{"compound": "Ir(111) with Zn in a quarter of its top layer", "method": "RPBE", "remark": "the added element's arrangement is assumed", "WF [eV]": 5.0}
{"compound": "TiAl₃", "space_group": "I4/mmm", "system": "(213) facet, outer planes as cut: Al/Al/Ti/Al at depths of 0.0/0.4/0.7/1.1 Å, axes: 3.8 × 3.8 × 8.6 Å", "method": "rev-vdW-DF2", "remark": "not checked against measurements", "WF [eV]": 4.2}
{"compound": "AlNi", "space_group": "Pm3̄m", "system": "(201) facet, off-axis (100) (Al termination), non-reconstructed, step termination of second-lowest PBEsol energy at midpoint μ, min. coordination 6 at Al, aluminum surplus of 0.5 atoms/period after accounting for bulk and terraces", "expt.": "AlNi (CsCl structure (B2), Pm-3m): work function = 4.81 eV ((110) face, photoemission low-energy cutoff)", "method": "LDA on rescaled PBEsol geometries", "remark": "not checked against measurements", "WF [eV]": 4.6}
{"compound": "Rh₂Si", "space_group": "Pnma", "system": "(012) facet, outer planes as cut: Rh/Rh/Rh/Rh at depths of 0.0/0.1/0.7/0.8 Å, axes: 5.5 × 3.9 × 7.4 Å", "method": "optB88-vdW//rev-vdW-DF2", "remark": "not checked against measurements", "WF [eV]": 4.9}
{"compound": "Mo(110) with a top layer of composition Mo0.75Pt0.25", "method": "r2SCAN+rVV10", "remark": "the added element's arrangement is assumed", "WF [eV]": 4.7}
{"compound": "MoSi₂", "system": "(3 2 1̄) face, C11b structure, unreconstructed, vicinal to (110), lowest-energy edge termination in PBEsol at midway chemical potentials, whose least coordinated atom is Si with 5 neighbours, stoichiometric", "method": "GGA-PBEsol", "remark": "not checked against measurements", "WF [eV]": 4.4}
{"compound": "Ti(0001) under 1.5% of biaxial compression", "method": "GGA-PBEsol", "remark": "the program warned about an electronic state", "WF [eV]": 4.5}
{"compound": "TiSi", "space_group": "Pnma", "system": "(111) facet, outer planes as cut: Si/Ti/Ti/Si at depths of 0.0/0.3/0.5/0.8 Å, axes: 6.5 × 3.6 × 5.0 Å", "method": "rev-vdW-DF2", "remark": "not checked against measurements", "WF [eV]": 4.3}
{"compound": "Al", "space_group": "Fm3̄m", "system": "(112) facet, non-reconstructed, misoriented from the (111) plane", "expt.": "Al (Fm-3m): work function = 4.25 eV", "method": "RPBE on rescaled PBEsol geometries", "remark": "not checked against measurements", "WF [eV]": 4.1}
{"compound": "Al₂Cu", "space_group": "I4/mcm", "system": "(111) facet, outer planes as cut: Al/Cu2/Al/Al2 at depths of 0.0/0.2/0.4/1.0 Å, axes: 6.0 × 6.0 × 4.9 Å", "method": "RPBE//rev-vdW-DF2", "remark": "not checked against measurements", "WF [eV]": 4.1}
{"compound": "Pd2Si", "space_group": "P-62m", "system": "(10-10) surface, outer planes as cut: Pd/Pd/Si/Pd at depths of 0.0/1.2/1.5/1.9 Å", "expt.": "Pd2Si (P-62m): work function = 5.1 eV (approximate mid-value of reported values)", "method": "optB88-vdW//rev-vdW-DF2", "remark": "not checked against measurements", "WF [eV]": 4.8}
{"compound": "Al3Ta", "space_group": "I4/mmm", "system": "(211) surface, outer planes as cut: Al/Al/Ta/Al at depths of 0.0/0.4/0.8/1.3 Å, axes: 3.8 × 3.8 × 8.6 Å", "expt.": "Al3Ta (phase not stated): work function = 3 eV (1500 K, approximate)", "method": "RPBE//rev-vdW-DF2", "remark": "not checked against measurements", "WF [eV]": 4.4}
{"compound": "NiSi₂", "space_group": "Fm3̄m", "system": "(110) facet", "expt.": "NiSi2 (Fm-3m): work function = 5.03 eV", "method": "rev-vdW-DF2", "remark": "not checked against measurements", "WF [eV]": 4.8}
{"compound": "CoSi2", "system": "(553) surface, fluorite structure, unreconstructed, terrace ending in a whole Si-Co-Si layer, vicinal to (111), second lowest-energy edge termination in PBEsol at midway chemical potentials, whose least coordinated atom is Si with 4 neighbours, with 1 more Si atom per period than the crystal and its terraces would have", "method": "GGA-PBEsol", "remark": "not checked against measurements", "WF [eV]": 5.1}
{"compound": "Cu", "space_group": "Fm3̄m", "system": "(223) facet, non-reconstructed, misoriented from the (111) plane", "expt.": "Cu (Fm-3m): work function = 4.65 eV (clean metal electrode)", "method": "r2SCAN+rVV10 on rescaled PBEsol geometries", "remark": "not checked against measurements", "WF [eV]": 4.7}
{"compound": "TaSi2", "space_group": "P6422", "system": "(10-10) surface, outer planes as cut: Ta/Si2/Si/Ta2 at depths of 0.0/0.7/1.3/2.1 Å", "expt.": "TaSi2 (P6222): work function = 4.71 eV (298 K)", "method": "RPBE//rev-vdW-DF2", "remark": "not checked against measurements", "WF [eV]": 3.7}
{"compound": "Ni₂Si", "space_group": "Pnma", "system": "(101) facet, outer planes as cut: Si/Si/Ni/Ni at depths of 0.0/0.8/1.1/1.4 Å, axes: 5.0 × 3.7 × 7.0 Å", "expt.": "Ni2Si (Pnma): work function = 4.9 eV", "method": "RPBE//rev-vdW-DF2", "remark": "not checked against measurements", "WF [eV]": 4.6}
{"compound": "RuAl", "space_group": "Pm-3m", "system": "(2 2 -1) surface, unreconstructed, vicinal to (110), lowest-energy edge termination in PBEsol at midway chemical potentials, whose least coordinated atom is Al with 7 neighbours, with 0.5 more Al atoms per period than the crystal and its terraces would have", "method": "RPBE on rescaled PBEsol geometries", "remark": "not checked against measurements", "WF [eV]": 4.5}
{"compound": "IrSi", "space_group": "Pnma", "system": "(011) surface, outer planes as cut: Ir2/Si2/Si2/Ir2 at depths of 0.0/0.8/1.9/2.7 Å, axes: 5.6 × 3.3 × 6.3 Å", "expt.": "IrSi (Pnma): work function = 5.08 eV (photoemission in UHV)", "method": "rev-vdW-DF2", "remark": "not checked against measurements", "WF [eV]": 4.9}
{"compound": "Mo₃Si", "space_group": "Pm3̄n", "system": "(210) facet, outer planes as cut: Mo4Si/Mo/Si/Mo at depths of 0.0/0.5/1.1/1.6 Å", "method": "RPBE//rev-vdW-DF2", "remark": "not checked against measurements", "WF [eV]": 4.3}
{"compound": "RhSi", "space_group": "Pnma", "system": "(011) facet, outer planes as cut: Si2/Si2/Rh2/Rh2 at depths of 0.0/1.1/1.8/2.1 Å, axes: 5.6 × 3.1 × 6.4 Å", "method": "r2SCAN+rVV10//rev-vdW-DF2", "remark": "not checked against measurements", "WF [eV]": 4.6}
{"compound": "Ru", "space_group": "P6₃/mmc", "system": "(202̄1) facet, vicinal, unreconstructed, terrace plane: (101̄1), terrace termination: short d_12, edge termination: lowest PBEsol energy, min. CN: 8 (Ru)", "expt.": "Ru (hcp, P63/mmc): work function = 4.52 eV (photoelectric)", "method": "LDA on rescaled PBEsol geometries", "remark": "not checked against measurements", "WF [eV]": 5.2}
{"compound": "Al₂Pt", "space_group": "Fm3̄m", "system": "(111) facet, outer planes as cut: Al/Pt/Al/Al at depths of 0.0/0.9/1.7/3.4 Å", "method": "rev-vdW-DF2", "remark": "not checked against measurements", "WF [eV]": 4.3}
{"compound": "AlCu", "space_group": "C2/m", "system": "(310) facet, outer planes as cut: Cu/Cu/Al/Cu at depths of 0.0/0.3/0.5/0.8 Å, axes: 12.1 × 4.1 × 6.9 Å", "method": "optB88-vdW//rev-vdW-DF2", "remark": "not checked against measurements", "WF [eV]": 4.7}